{"formula": "WMoS2Se2", "sg": "P3m1", "case": "+3% biaxial strain in the (0001) plane", "xc": "GW (G0W0 from LDA)", "remark": "doubtful", "theoretical E_gap [eV]": 0.87, "measured": "WMoS2Se2 (alloy, P63/mmc): optical gap = 1.74 eV (nanostructure, UV-Vis absorbance)"}
{"formula": "BaSrSi4", "sg": "P-3m1", "xc": "PET-OMat-S (machine-learned potential)", "bulk modulus B [GPa]": 52}
{"formula": "GeSi11", "sg": "Pmm2, #25", "xc": "optB88-vdW", "bulk modulus B [GPa]": 86}
{"formula": "titanium disulfide (TiS2)", "sg": "P-3m1, #164", "case": "(0001) plane strained biaxially by +2%", "xc": "DFT-LDA", "avg. Fermi velocity v_F [10⁵ m/s]": 3.078, "E_strained − E_unstrained [meV/atom]": 8.056, "mean in-plane stress σ_∥ (positive = tensile) [GPa]": 3.654}
{"formula": "1T-HfS2", "sg": "P-3m1", "case": "+1.5% biaxial strain in the (0001) plane", "xc": "GW (G0W0 from LDA)", "theoretical minimum direct band gap [eV]": 2.853}
{"formula": "NbSi", "sg": "Cmmm", "xc": "r2SCAN meta-GGA", "lattice parameter a [angstrom]": 3.559, "unit cell dimension b [angstrom]": 4.683, "cell parameter along the c axis [angstrom]": 3.765, "D_calc [g/cc]": 6.403, "nearest-neighbor distance averaged over all atoms [angstrom]": 2.590}
{"formula": "BaPd2PAs", "sg": "P4/mmm, #123", "case": "(001) plane strained biaxially by +3%", "xc": "GGA-PBE", "theoretical E_gap [eV]": 0.00}
{"formula": "Hf2Zr3VN6", "sg": "C2, #5", "case": "uniaxial [010] strain of -1.5%", "xc": "r2SCAN+SOC", "N(E) within ~0.4 eV of E_F [states/eV per atom]": 0.362}
{"formula": "TiGeO4", "sg": "Cmmm, #65", "xc": "DFT-LDA", "remark": "doubtful: it includes the strain energy of another functional's geometry", "formation energy from the elements [eV/atom]": -2.69}
{"formula": "ZB gallium arsenide", "case": "uniaxial [110] strain of +4.5%", "xc": "bond-order (force field)", "mean atomic volume [Å³/atom]": 23.2, "measured": "unstrained GaAs (F-43m): volume = 22.59 Å³/atom (diffraction)"}
{"formula": "Lu4ZrO4Se4", "sg": "C2/m", "xc": "GGA-PBE", "mean distance d_avg of the 2 nearest atoms from the Zr site [angstrom]": 2.079}
{"formula": "Li2CoSe2", "sg": "P-4m2, #115", "xc": "WC", "remark": "not the ground state", "magnetic moment [μ_B/atom]": 0.53}
{"formula": "K3Ca2Cl7", "sg": "I4/mmm, #139", "xc": "mBJ", "average electron effective mass [m_e]": 1.02}
{"formula": "In2SeS", "case": "nanosheet, biaxial in-plane strain ε = +3%", "xc": "GGA-PBEsol", "E_strained − E_unstrained [meV/atom]": 12.91, "mean in-plane 2D stress (positive = tensile) [N/m]": 1.984}
{"formula": "SiGe5N8", "sg": "I-4, #82", "case": "(001) plane strained biaxially by -1%", "xc": "r2SCAN meta-GGA", "remark": "doubtful", "hole effective mass m_h* harmonically averaged over directions [m_e]": 1.463}
{"formula": "CuPt-ordered GaAlAs2", "sg": "R3m", "case": "+2.4% biaxial strain in the (0001) plane", "xc": "SevenNet-0 (machine-learned potential)", "E_strained − E_unstrained [meV/atom]": 10.11, "mean in-plane stress σ_∥ (positive = tensile) [GPa]": 2.742}
{"formula": "SnCdS2", "sg": "P4mm, #99", "case": "lattice fixed to that of SnZnS2", "xc": "DFT-LDA", "theoretical E_gap [eV]": 0.00}
{"formula": "In6Sb5Bi", "sg": "P-4m2, #115", "xc": "r2SCAN meta-GGA", "formation energy from the elements [eV/atom]": -0.21}
{"formula": "MgZnF4", "sg": "Cmmm, #65", "xc": "GGA-PBE", "remark": "doubtful: it includes the strain energy of another functional's geometry", "formation energy from the elements [eV/atom]": -2.88}
{"formula": "B2 ErZn", "sg": "Pm-3m", "xc": "GGA-PBEsol", "remark": "not the ground state", "elastic Debye temperature θ_D [K]": 232.2}
{"formula": "ZrPtSSe3", "case": "nanosheet", "xc": "GGA-PBEsol", "remark": "doubtful", "ionization potential (IP) [eV]": 5.42}
{"formula": "LiGaO2", "sg": "P63/mmc", "xc": "DFT-LDA", "theoretical E_gap [eV]": 2.55, "measured": "LiGaO2 (orthorhombic, Pna21): band gap = 5.6 eV"}
{"formula": "half-Heusler ScNiSb", "sg": "F-43m", "xc": "HSE06 hybrid DFT", "theoretical E_gap [eV]": 0.40, "measured": "band gap = 0.38 eV (Arrhenius fit of resistivity)"}
{"formula": "cubic aluminum phosphide", "case": "uniaxial [110] strain of +0.8%", "xc": "r2SCAN meta-GGA", "softest optical mode frequency at q = 0 (negative if unstable) [cm⁻¹]": 436.0, "ε_∞ (isotropic average)": 7.330, "orientationally averaged refractive index in the long-wavelength limit": 2.708, "measured": "unstrained AlP (zinc-blende, F-43m): electronic permittivity = 7.5; unstrained AlP (zincblende, F-43m): refractive index = 3 (298 K)"}
{"formula": "1:2 ordered perovskite barium calcium tantalate", "xc": "MACE-MPA-0 (machine-learned potential)", "mean atomic volume [Å³/atom]": 15.2}
{"formula": "CdHgZnTe3", "sg": "P3m1, #156", "xc": "optB88-vdW", "remark": "doubtful: the gap is so narrow that the bands may be crossed or inverted", "theoretical minimum direct band gap [eV]": 0.040}
{"formula": "HfSSe", "sg": "P2/m", "case": "+3% biaxial strain in the (100) plane", "xc": "PBE+D3(BJ)", "d_max from Se to its first coordination shell [angstrom]": 2.684, "(100) out-of-plane strain [%]": -1.258}
{"formula": "halite (sodium chloride)", "xc": "revPBE+SOC", "theoretical minimum direct band gap [eV]": 5.404, "measured": "band gap = 8.5 eV (rock-salt, approximate)"}
{"formula": "YScInN3", "sg": "I4mm, #107", "xc": "GW (G0W0 from PBEsol)", "theoretical E_gap [eV]": 1.50}
{"formula": "alpha-quartz GeO2", "sg": "P3121", "xc": "GLLB-SC", "theoretical E_gap [eV]": 5.99, "measured": "band gap = 6.6 eV (hexagonal, quartz type)"}
{"formula": "TaNb3Co8", "sg": "R3m, #160", "xc": "GGA-PBE", "magnetic moment [μ_B/atom]": 0.12}
{"formula": "Sn2S3Se", "sg": "Imm2, #44", "case": "uniaxial [100] strain of -1.2%", "xc": "r2SCAN meta-GGA", "remark": "doubtful", "hole effective mass m_h* harmonically averaged over directions [m_e]": 0.571}